| Compound | Symmetry | Functional | Average volume per atom [Å^3/atom] | expt. |
|---|---|---|---|---|
| ScS | P-6m2 | SOGGA | 17.3 | ScS (Fm-3m): volume 17.23 Å³/atom (diffraction) |